Simulation summary

Compound; Space group; System; Method; Density of electronic states g(E) within roughly 0.2 eV on either side of the Fermi level [states/eV per atom]; Largest single-site spin moment (m_max) [μB]; experiment
CaMnBi2; P4/nmm; ε_biax = +3.6% in the (100) plane, all other strains zero; LDA; 0.292; 4.231; unstrained CaMnBi2 (P4/nmm): ordered moment 3.68 μB (single crystal, for Mn, 50 K, single-crystal neutron diffraction)